- BaSiN2 (Cmce), (001) surface, 11.3 Å film: HSE06@PBE theoretical Eg (direct) 3.187 eV [expt.: bulk BaSiN2 (Cmce): optical gap 4.1 eV (roughly, at an unstated temperature)]
- Nb2VSi6 (C222), neutral Nb vacancy, 36-atom cell: r²SCAN+SOC mean density of states in a window of roughly ±0.4 eV centred on EF 0.331 states/eV per atom
- Ag2CO3 (P21/m), (001) surface, 14.8 Å film: PBE (remark: doubtful: it includes the strain energy of another functional's geometry) surface formation energy 0.37 J m⁻²
- tetragonal TaNb2W4Al intermetallic (#123), Ta(W)^{0}, 32-site supercell, all Δμ = 0 relative to the elemental phases: r2SCAN formation energy -0.24 eV